DFT results

Within HSE06@PBE, PbSrF4 (R-3m) (on the lattice of BaSrF4) is found to have a computed smallest direct gap of 6.340 eV.

Ni$_{3}$Pd (Fm-3m) (at 2 GPa) was studied in MEAM (force field) (remark: without LO-TO splitting), where its highest zone-center phonon frequency equals 281 cm-1.

TaNb$_{3}$N$_{4}$ (Pmm2) was studied in DFT-PBE, where its shear modulus (Hill average) equals 237.1 GPa, its Young's modulus (Hill average) equals 569.8 GPa, its Poisson's ratio (Hill average) equals 0.202, its longitudinal speed of sound in a polycrystal equals 8.057 km/s and its transverse speed of sound in a polycrystal equals 4.924 km/s.

Cs$_{2}$AgTaS$_{4}$ (Fddd) was studied in DFT-r2SCAN, where its hole mass (harmonic mean over directions) equals 1.717 m_e.

WSnS$_{4}$ (P-6m2) was studied in DFT-PBE (remark: doubtful: it includes the strain energy of another functional's geometry), where its formation energy equals -0.3 eV/atom.

Al$_{2}$PAs (P-4m2) was studied in DFT-PBE, where its volume equals 22 Å³/atom.

Within EAM (force field), Pd$_{2}$AgAu (Fm-3m) is found to have a volume of 16 Å³/atom.

Li$_{16}$TaNbP$_{8}$O (R3) (+0.5% biaxial strain in the (0001) plane) was studied in DFT-PBEsol (remark: doubtful: the k-points may have missed a band edge, or a crossing of bands), where its computed band gap equals 1.8 eV.

Within DFT-r2SCAN, Cu3MnRhO5 (P2/m) is found to have a net magnetic moment of 0.5 μB/atom.

Within DFT-PBE, CaSrSn$_{2}$O$_{6}$ (I-42m) (remark: doubtful) is found to have a hole mass (harmonic mean over directions) of 1.655 m_e.

Measurements on unstrained TiO2 (anatase, I41/amd) find a hole mass of 0.8 m_e. TiO$_{2}$ (P3$_{1}$21) (+1% uniaxial strain along [11-20], other dimensions held) was studied in mBJ (remark: doubtful), where its hole mass (harmonic mean over directions) equals 2.323 m_e.

Within DFT-PBEsol, Y$_{3}$Ga$_{2}$Al$_{3}$N$_{8}$ (Cm) is found to have a volume of 11 Å³/atom.

Within DFT-PBEsol, hexagonal Ni2AsBr (P-6m2) (at 10 GPa) is found to have a change in volume of -8.653 %.

Sn$_{2}$Si$_{3}$CGe$_{4}$ (R3m) was studied in DFT-PBEsol, where its volume equals 22 Å³/atom.

PbSiN$_{2}$ (P3m1) was studied in PBE+D3(BJ), where its hole mass (harmonic mean over directions) equals 0.439 m_e.

Within revPBE, rock-salt LaAs (remark: doubtful) is found to have a density of states within about 0.2 eV of the Fermi level of 0.084 states/eV per atom.

B4 MgO was studied in PBEsol+U, where its lowest optical phonon at the zone centre (negative if imaginary) equals 192.3 cm⁻¹.

Sn$_{2}$AsF (Pmn2$_{1}$) was studied in optB88-vdW, where its mean electron effective mass equals 0.24 m_e.

Within PW91, LiAg (Pm-3m) (on the lattice of LiIn) (remark: doubtful) is found to have a mean Fermi velocity of 9.130 10⁵ m/s.

Ge$_{2}$SbGaTe$_{5}$ (P3m1) (+3% biaxial strain in the (0001) plane, other dimensions held) was studied in DFT (LDA) (remark: doubtful), where its density of states within about 0.2 eV of the Fermi level equals 0.259 states/eV per atom.

In experiments on unstrained NaO4I (I41/a), the highest zone-centre phonon is 847.3 cm⁻¹ (powder, 293 K, Raman). Within DFT-PBE, tetragonal scheelite NaO$_{4}$I (-1.5% biaxial strain in the (001) plane) (remark: without LO-TO splitting) is found to have a highest zone-center phonon frequency of 801 cm-1.

Measurements on MgSiN2 (Pna21) find a band gap of 5.6 eV (X-ray emission and absorption). Within GW (G0W0 from PBE), MgSiN$_{2}$ (R3m) is found to have a computed band gap of 3.1 eV.

HfZr5N6 (P-6m2) was studied in DFT-PBE (remark: doubtful: it includes the strain energy of another functional's geometry), where its formation energy equals -1.7 eV/atom.

Within rVV10, SnCd3Se3Te (Pm) (on the lattice of SnGe3Se3Te) is found to have a computed band gap of 0.0 eV.